Calculated properties

Q: What does vdW-DF-C09 give for MnFeNi6 (P4/mmm)?
A: The theoretical band gap is 0.00 eV.

Task: estimate the PBEsol result for PtNiSi2 (Pmc21) (+2% biaxial strain in the (010) plane).
Answer: theoretical band gap 0.00 eV

Q: What does r2SCAN+D3(BJ) give for ZnTe (F-43m) (+0.5% biaxial strain in the (001) plane)?
A: The theoretical band gap is 1.91 eV.
Experimentally, unstrained ZnTe (F-43m) has a band gap of 2.39 eV (2 K).

Q: What does HSE06@PBE give for a two-dimensional (2D) nanosheet of W3S5Se (+2.25% uniaxial strain along a shortest lattice vector)?
A: The theoretical band gap is 2.14 eV.

Task: estimate the RPBE+D3 result for Si2CGe (R3m).
Answer: theoretical band gap 0.00 eV

Task: estimate the revPBE result for Cs2TlMnF6 (Fm-3m).
Answer: theoretical band gap 0.00 eV

Task: estimate the PBE result for Na2PbPBr (Cmmm).
Answer: theoretical band gap 0.00 eV

Task: estimate the RPBE result for La3Si2 (P4/mbm) (-1% biaxial strain in the (110) plane).
Answer: theoretical band gap 0.00 eV

Q: What does HSE06 give for TiO2 (P3121)?
A: The theoretical band gap is 4.88 eV.
Measurements on TiO2 (anatase, I41/amd) find a band gap of 3.2 eV.

Task: estimate the PBE result for Ru2PtNi (P2/m) (at 12 GPa).
Answer: theoretical band gap 0.00 eV

Task: estimate the PBE+D4 result for Ga3N2As (Imm2).
Answer: theoretical band gap 0.00 eV

Task: estimate the LDA result for a sheet of HgGeSe2.
Answer: theoretical band gap 0.00 eV

Q: What does HSE06@PBE give for RbLaS2 (R-3m)?
A: The theoretical band gap is 3.53 eV.
Experimentally, RbLaS2 (R-3m) has a band gap of 3.84 eV (doped, band edge in photoluminescence excitation).

Q: What does PBE+rVV10L give for Au2As2S3TeSe2 (Cm) (on the lattice of Ag2As2S3TeSe2)?
A: The theoretical band gap is 0.00 eV.

Task: estimate the LDA result for a sheet of HgZnI4.
Answer: theoretical band gap 1.87 eV

Task: estimate the PBE result for anatase-type ZrO2.
Answer: theoretical band gap 3.92 eV
As measured, ZrO2 (phase not stated) has a band gap of 5.8 eV (gate oxide).

Task: estimate the PBE0@PBE result for K3TaNb2O9 (Cm).
Answer: theoretical band gap 4.55 eV

Q: What does HSE06+D3(BJ) give for MgCdHF3 (Cmcm) (+1.5% biaxial strain in the (001) plane)?
A: The theoretical band gap is 5.95 eV.

Q: What does PBE0@PBE give for HgMgS2 (P3m1)?
A: The theoretical band gap is 2.36 eV.

Task: estimate the PBEsol result for TaVO5 (Pm).
Answer: theoretical band gap 0.79 eV

Q: What does HSEsol give for VWO5 (Pmc21)?
A: The theoretical band gap is 0.00 eV.

Task: estimate the LDA result for Co4MgGe (P-6m2) (at 5 GPa).
Answer: theoretical band gap 0.00 eV

Q: What does optB88-vdW give for zinc-blende CdS (F-43m)?
A: The theoretical band gap is 0.93 eV.
In the lab, it shows a band gap of 2.4 eV (sphalerite).

Q: What does PBE0 give for InScN2 (P3m1)?
A: The theoretical band gap is 3.20 eV.